Q: What does DFT (PBEsol) give for a Ga dopant on a Si site in SnSiS2Se2 (C2, monoclinic) (+3% biaxial strain in the (001) plane ({110} in the parent tetragonal cell), 1/5 doping)?
A: The substitution energy E_sub is 1.15 eV.

Q: What does HSE03 give for a freestanding sheet of Pb2Pt2S3Se5?
A: The calculated energy band gap is 0.92 eV.

Task: estimate the DFT (PBEsol) result for WMo (Imma).
Answer: lattice parameter a 3.140 Å, cell length b 4.445 Å, lattice constant c 8.892 Å, volumetric mass density 14.98 g cm⁻³, ⟨dNN⟩ 2.720 Å and shortest interatomic distance 2.720 Å

Task: estimate the DFT (PBE) result for a sheet of PbSnS2.
Answer: calculated energy band gap 1.40 eV

Q: What does PBE+D3(BJ) give for the (10-10) surface of wurtzite GaSb (P63mc) (7.5 Å film) (remark: doubtful: it includes the strain energy of another functional's geometry)?
A: The surface energy γ is 0.60 J/m2.

Task: estimate the DFT (PBE) result for cubic strontium titanate (Pm-3m, cubic).
Answer: Voigt–Reuss–Hill shear modulus 108.8 GPa, Hill Young's modulus EH 269.2 GPa, elastic constant C11 315.6 GPa, elastic constant C12 98.48 GPa, elastic constant C44 108.9 GPa and Poisson's ratio (Voigt–Reuss–Hill average) 0.237
As measured, SrTiO3 (Pm-3m) has a shear modulus of 116.78 GPa (perovskite, 298 K, Hill average of single-crystal elastic constants, ultrasonic pulse), a Young's modulus of 285 GPa, a C11 of 315.6 GPa (single crystal, 300 K), a C12 of 103 GPa (cubic perovskite, 298 K), a C44 of 123.6 GPa (cubic, single crystal) and a Poisson's ratio of 0.237.

Q: What does PBE+D3(BJ) give for a freestanding sheet of Cu3SnO4 (remark: doubtful: it includes the strain energy of another functional's geometry)?
A: The ΔE_mix vs. isostructural 2D SnO and 2D CuO is 6.681 meV/atom.

Q: What does DFT-LDA give for a neutral Te vacancy (next to 3 Mn and 1 Zn) in MnZnTe2 (R3m) (28-atom cell) (remark: not the ground state; doubtful)?
A: The net spin magnetic moment per cell is 35 Bohr magnetons.

Q: What does r2SCAN meta-GGA give for a neutral Ta vacancy in C15 TaV2 (Fd-3m) (24-atom cell) (remark: doubtful)?
A: The DOS within ~0.4 eV of EF is 1.125 states/eV per atom.

Task: estimate the PET-MAD-S 1.6 (machine-learned potential) result for titanium monosilicide (TiSi) (Cmmm, orthorhombic).
Answer: E_form -0.54 eV atom⁻¹
In the lab, TiSi (Pnma) shows a formation enthalpy of -39.2 kcal/mol (298 K).

Task: estimate the DFT (PBE) result for the (0001) surface of 2H-silver (4.8 Å thin film).
Answer: DOS within ~0.2 eV of EF 0.305 states/eV per atom

Q: What does PBE+D3(BJ) give for HfPtSe2Te2 (Pm, monoclinic)?
A: The average interlayer spacing is 6.134 Å.

Q: What does HSE06 hybrid DFT give for Ca4SiBr4 (P-43m, cubic)?
A: The calculated energy band gap is 1.14 eV.

Task: estimate the DFT-LDA result for a neutral native Y interstitial in yttrium niobate (YNbO4) (P2_1, monoclinic) (simulation box of 24 atoms) (remark: doubtful).
Answer: net spin magnetic moment per cell 0.019 Bohr magnetons and largest atomic spin magnetic moment 0.005 Bohr magnetons

Task: estimate the DFT-LDA result for WMoN2 (P3m1, trigonal).
Answer: DOS within ~0.4 eV of EF 0.362 states/eV per atom

Task: estimate the DFT (PBEsol) result for CsPbBrCl2 (Pmn2_1, orthorhombic).
Answer: E_form -1.52 eV atom⁻¹